{"compound": "SnPbSi6", "space_group": "P-42m", "system": "cell parameters taken from SnGeSi6", "method": "SevenNet-l3i5 (machine-learned potential)", "remark": "without LO-TO splitting", "highest Γ-point phonon frequency [cm-1]": 496}
{"compound": "Al5As4Sb", "space_group": "I-4m2", "system": "+0.5% biaxial strain in the (001) plane", "method": "PBEsol", "elastic strain energy [meV/atom]": 0.351, "direction-averaged in-plane stress σip (positive for tension) [GPa]": 0.492}
{"compound": "ReSSe", "space_group": "P-6m2", "method": "PBE+D3(BJ)", "cell volume per atom [Å^3/atom]": 17.8}
{"compound": "InTe", "space_group": "C2/m", "method": "MACE-MPA-0+D3(BJ) (machine-learned potential)", "cell volume per atom [Å^3/atom]": 31.2, "observed": "InTe (Fm-3m): volume 29.22 Å³/atom (diffraction)"}